## Fe₂Si in P3̄m1, (101̄0) facet, 13.5 Å slab
PBEsol results
average nearest-neighbor distance ⟨d_NN⟩: 2.348 angstrom
vertical distance between the film's topmost and bottommost nuclei: 12.37 angstrom
minimum atomic pair distance r_min: 2.322 angstrom

## β-PbO, 2D slab, 3-layer
PBE+D3(BJ) results
calculated minimum direct band gap: 2.428 eV
lab value: bulk PbO (P4/nmm): smallest direct gap 2.84 eV (300 K, optical absorption)

## PbSnO₂ in P4/nmm
PBE+D3(BJ) results
calculated minimum direct band gap: 1.721 eV

## ordered GeTe₀.₅Se₀.₅ in R3m, point defect Bi_Te (site 2 of 2), substitution level 1/8
revPBE results
ΔE_sub: 1.1 eV